Calculated properties

As measured, GaN (2H, P63mc) has a band gap of 3.44 eV (direct). At the PBE0 level, rock-salt GaN (Fm-3m) shows a calculated band gap of 2.22 eV.

According to DFT (PBEsol), TiWS$_4$ (Imma, No. 74) (at 20 GPa) has a calculated band gap of 0.00 eV.

At the r2SCAN+rVV10 level, CuMnV2S7 (C2) shows a calculated band gap of 0.00 eV.

At the DFT (PBEsol) level, TiSr$_2$N$_2$Br$_2$ (I4/mmm, No. 139) (at 15 GPa) shows a calculated band gap of 0.20 eV.

According to HSE06@PBE, a sheet of WSeTe (ε$_{biax}$ = -2.4% in plane) has a calculated band gap of 1.76 eV.

At the HSE06@PBE level, ordered Hf$_{0.5}$Zr$_{0.5}$Ge$_{0.5}$Si$_{0.5}$O$_4$ (I$\bar{4}$, No. 82) (+2.25% strain along [100], no Poisson relaxation) shows a calculated band gap of 5.90 eV.

According to GW (G₀W₀@PBE), ordered Ge$_{0.25}$Si$_{0.75}$O$_2$ (Immm, No. 71) has a calculated band gap of 5.98 eV.

According to DFT (r2SCAN), AlCu$_2$Ag (R$\bar{3}$m, No. 166) (at 16 GPa) has a calculated band gap of 0.00 eV.

According to WC, PtHfSi (Pnma, No. 62) (+2% biaxial strain parallel to (001), zero out-of-plane strain) has a calculated band gap of 0.00 eV.

At the PBE0 level, alpha-Ge (at 1.5 GPa) shows a calculated band gap of 1.41 eV.

In experiments on ZrSSe (P-3m1), the band gap is 1.46 eV (single crystal, n-type, approximate). According to hybrid DFT (HSE06), ZrSSe (P3m1, No. 156) has a calculated band gap of 1.11 eV.

According to PBEsol+D3(BJ), Mg4SiGe (P4/mmm) (+1.5% uniaxial strain along [100]) has a calculated band gap of 0.00 eV.

According to DFT (PBE), GaIn$_2$P$_2$As (Imm2, No. 44) ((001)-plane biaxial strain: +0.75%) has a calculated band gap of 0.15 eV.

At the hybrid DFT (HSE06) level, a sheet of ordered W$_{0.5}$Mo$_{0.5}$SSe (uniaxial strain of +0.8% parallel to the shortest primitive vector) shows a calculated band gap of 1.97 eV.

According to SCAN, WAs (I4$_1$md, No. 109) has a calculated band gap of 0.00 eV.

In experiments on PbS0.5Se0.5 (alloy, Fm-3m), the band gap is 0.33 eV (300 K). According to AM05, ordered PbS$_{0.5}$Se$_{0.5}$ (R$\bar{3}$m, No. 166) has a calculated band gap of 0.40 eV.